HSE06@PBE run on hexagonal carborundum (SiC) (P-6m2) finished: calculated lowest direct bandgap = 2.806 eV [lab value: SiC (cubic, F-43m): smallest direct gap = 6.0 eV (300 K)]
rev-vdW-DF2 run on rhombohedral diantimony triselenide, atomically thin sheet, 2 layers thick finished: calculated lowest direct bandgap = 0.329 eV [lab value: bulk Sb2Se3 (orthorhombic, Pnma): smallest direct gap = 1.17 eV (298 K)]
PBE+D3 run on (11-20)-oriented rhombohedral CsRbF2 surface (R-3m), 8.4 Å thin film finished: calculated lowest direct bandgap = 4.310 eV
HSE06@PBE run on monoclinic In2SeS (Cm) finished: calculated lowest direct bandgap = 1.161 eV
HSE06@PBE run on lonsdaleite (carbon) (P6_3/mmc), (0001) surface plane, H-capped slab of thickness 18.7 Å finished: calculated lowest direct bandgap = 2.896 eV [lab value: bulk C (diamond, Fd-3m): smallest direct gap = 7.3 eV]
HSE06@PBE run on rhombohedral BaHgO2 (R-3m) finished: calculated lowest direct bandgap = 4.192 eV
optB88-vdW run on (110)-oriented α-stannous sulfide surface (Pnma), 7.6 Å thin film finished: calculated lowest direct bandgap = 1.219 eV [lab value: bulk SnS (alpha-SnS, orthorhombic Pnma): smallest direct gap = 1.3 eV (single crystal, 300 K, spectroscopic ellipsometry)]
HSE06@PBE run on hafnium zirconate (HfZrO4), thin (001)-oriented layer, film thickness ca. 8 Å, Miller indices {101} referred to the underlying tetragonal lattice finished: calculated lowest direct bandgap = 5.136 eV
r2SCAN run on (010)-oriented monoclinic GaAl4As5 surface (Cm), 4.0 Å thin film finished: calculated lowest direct bandgap = 2.416 eV
r2SCAN+rVV10 run on (11-20)-oriented rhombohedral Pb5SeTe4 surface (R-3m), 4.5 Å thin film finished: calculated lowest direct bandgap = 1.387 eV
HSE06@PBE run on Li2PbGeS4 (I-42m), (100) surface, 13.0 Å film finished: calculated lowest direct bandgap = 2.890 eV
LDA run on trigonal In2GaAlN4 (P3m1) finished: calculated lowest direct bandgap = 0.538 eV